Calculated properties

Formula	Space group	System	measured	Method	Remark	Result
Sc2GaAlN4	Cm	-	-	GGA-PBEsol	-	calculated widest gap near the Fermi level 2.097 eV; calculated gap between filled and empty levels 2.097 eV
AlNbO4	P21212	neutral O vacancy (next to 1 Al and 2 Nb), 24-atom cell	-	optB88-vdW	-	calculated widest gap near the Fermi level 1.995 eV; calculated gap between filled and empty levels 0.180 eV
cubic Cs2NaTlF6	Fm-3m	O at the F position (O_{F}), 4.17% O doping	-	r²SCAN	-	calculated widest gap near the Fermi level 2.849 eV; calculated gap between filled and empty levels 0.000 eV
Cu2HgSiS4	Pmn21	As substituting for Si, 1 in 4	-	HSE	doubtful: a missing or small moment may come from starting with too little spin, or none	calculated widest gap near the Fermi level 0.855 eV; calculated gap between filled and empty levels 0.000 eV
trigonal In6TeS2Se3	P3m1	P at the S position (P_{S}) (site 1 of 2), 12.5% P doping	-	HSE06+D3(BJ)	-	calculated widest gap near the Fermi level 0.618 eV; calculated gap between filled and empty levels 0.154 eV; net spin moment of the cell 1 μB; largest spin moment on one atom 0.353 μB
orthorhombic YTaN2O	Pmc21	Lu at the Y position (Lu_{Y}) (next to 6 N and 2 O), 1 in every 8 substituted	undoped YTaN2O (alloy, Pnma): band gap 2.1 eV (diffuse reflectance)	GGA-PBEsol	-	calculated widest gap near the Fermi level 1.496 eV; calculated gap between filled and empty levels 1.496 eV
tetragonal MnHgC4N4Se4	I-4	Ga at the C position (Ga_{C}), 1 in every 8 substituted	-	HSE	doubtful	calculated widest gap near the Fermi level 1.589 eV
monoclinic mercury(II) cyanamide	P21/c	Zn at the Hg position (Zn_{Hg}), 1 in every 8 substituted	-	HSE	-	calculated widest gap near the Fermi level 3.212 eV; calculated gap between filled and empty levels 3.212 eV
tetragonal zircon BiVO4	I41/amd	-	-	LDA+U	-	calculated widest gap near the Fermi level 2.807 eV; calculated gap between filled and empty levels 2.807 eV
hexagonal AuCoO2	P63/mmc	neutral Co antisite on the Au site (Co_{Au}), periodic cell with 32 atoms	-	LC-ωPBE	doubtful	calculated widest gap near the Fermi level 0.209 eV; calculated gap between filled and empty levels 0.000 eV; largest spin moment on one atom 1.960 μB
monoclinic Pb4Cd2Se3Te3	Cm	neutral vacant Pb site (Va_{Pb}) (site 2 of 4), periodic cell with 36 atoms	-	DFT-LDA	-	calculated widest gap near the Fermi level 0.420 eV; calculated gap between filled and empty levels 0.000 eV
2H-YCuO2	-	Ir at the Cu position (Ir_{Cu}), 12.5% Ir doping	undoped YCuO2 (phase not stated): optical gap 3.5 eV	mBEEF	doubtful	calculated widest gap near the Fermi level 1.435 eV
orthorhombic MgSnO2	Pmm2	Ge at the Sn position (Ge_{Sn}) (site 1 of 2), 1 in every 6 substituted	-	rVV10	doubtful: this method may have relaxed the cell to another structure than the given one	calculated widest gap near the Fermi level 1.434 eV; calculated gap between filled and empty levels 1.434 eV
monoclinic In5Al3P2As6	Cm	Te at the P position (Te_{P}) (next to 2 Al and 2 In), 1 in every 4 substituted	-	r2SCAN+D3(BJ)	-	calculated widest gap near the Fermi level 0.866 eV; calculated gap between filled and empty levels 0.000 eV
MgAc2O4	I4/mmm	neutral Ac vacancy, 35-atom cell	-	DFT-LDA	doubtful: the moment doesn't fit the electron count, so bands are partly filled on this k-mesh	calculated widest gap near the Fermi level 3.220 eV; calculated gap between filled and empty levels 0.000 eV
trigonal SnPt3S4Se4	P3m1	neutral vacant Se site (Va_{Se}) (site 2 of 4), periodic cell with 36 atoms	-	HSE06+D3(BJ)	-	calculated widest gap near the Fermi level 0.278 eV; calculated gap between filled and empty levels 0.278 eV
CuCNS	P63mc	Te substituting for Cu, 1 in 8	undoped CuCNS (P63mc): band gap 3.6 eV	HSE	-	calculated widest gap near the Fermi level 1.375 eV; calculated gap between filled and empty levels 0.879 eV; net spin moment of the cell 1 μB; largest spin moment on one atom 0.513 μB
orthorhombic ZrSnSe4	Cmc21	Br at the Se position (Br_{Se}) (site 4 of 4), 1 in every 24 substituted	-	optB86b-vdW	-	calculated widest gap near the Fermi level 0.364 eV; calculated gap between filled and empty levels 0.000 eV
monoclinic In5Al3P8	Cm	-	-	HSE	-	calculated widest gap near the Fermi level 2.137 eV; calculated gap between filled and empty levels 2.137 eV
monoclinic Mg2Sn2GeO8	C2/m	Sb at the Sn position (Sb_{Sn}), 1 in every 4 substituted	-	GGA-PBEsol	-	calculated widest gap near the Fermi level 1.657 eV; calculated gap between filled and empty levels 0.000 eV
AgAlGeSe4	I-4	neutral Ag-on-Ge antisite, 35-atom cell	undoped AgAlGeSe4 (phase not stated): optical gap 2.02 eV (298 K)	r²SCAN	-	calculated widest gap near the Fermi level 1.329 eV; calculated gap between filled and empty levels 0.000 eV
rhombohedral SrCeN2	R-3m	-	-	DD-PBE0	-	calculated widest gap near the Fermi level 1.947 eV; calculated gap between filled and empty levels 1.947 eV
Ta2O5	Cmmm	Ru substituting for Ta, 1 in 8	undoped Ta2O5 (orthorhombic): band gap 4.1 eV	r2SCANh	-	calculated widest gap near the Fermi level 1.847 eV; calculated gap between filled and empty levels 1.847 eV; net spin moment of the cell 3 μB
rhombohedral HfGe3Si2N8	R3m	neutral vacant N site (Va_{N}) (next to 2 Ge, 1 Hf and 1 Si), periodic cell with 28 atoms	-	HSE	-	calculated widest gap near the Fermi level 0.809 eV; calculated gap between filled and empty levels 0.000 eV
orthorhombic LaGaO3	Pnma	-	band gap 4.4 eV	HSE	-	calculated widest gap near the Fermi level 5.426 eV; calculated gap between filled and empty levels 5.426 eV
trigonal In2Ga6Se7S	P3m1	-	-	DFT-LDA	-	calculated widest gap near the Fermi level 0.541 eV; calculated gap between filled and empty levels 0.541 eV
rhombohedral BiAlO3	R3c	Sb at the Bi position (Sb_{Bi}), 1 in every 8 substituted	-	GGA-PBEsol	-	calculated widest gap near the Fermi level 2.678 eV; calculated gap between filled and empty levels 2.678 eV
monoclinic HfVSi2O7	C2	neutral vacant O site (Va_{O}) (site 2 of 4), periodic cell with 33 atoms	-	HSE	-	calculated widest gap near the Fermi level 3.236 eV; calculated gap between filled and empty levels 3.236 eV; net spin moment of the cell 9 μB; largest spin moment on one atom 2.441 μB
Sc3GaN4	Pmmm	Zr substituting for Sc (site 3 of 4), 16.7% Zr	-	r2SCAN+SOC	-	calculated widest gap near the Fermi level 0.584 eV; calculated gap between filled and empty levels 0.000 eV
triclinic ZnIn3AsTe4	P1	Ga at the Zn position (Ga_{Zn}), 1 in every 4 substituted	-	r²SCAN	-	calculated widest gap near the Fermi level 0.990 eV; calculated gap between filled and empty levels 0.000 eV
cubic Fr2NaAsBr6	Fm-3m	Ti at the As position (Ti_{As}), 1 in every 4 substituted	-	HSE	doubtful: the cells may be in different spin or electronic states, so their differences needn't come from the stated change	calculated widest gap near the Fermi level 2.820 eV; calculated gap between filled and empty levels 2.820 eV
tetragonal MgCd2HgS4	I-42m	-	-	PBEsol+D3(BJ)	-	calculated widest gap near the Fermi level 1.065 eV; calculated gap between filled and empty levels 1.065 eV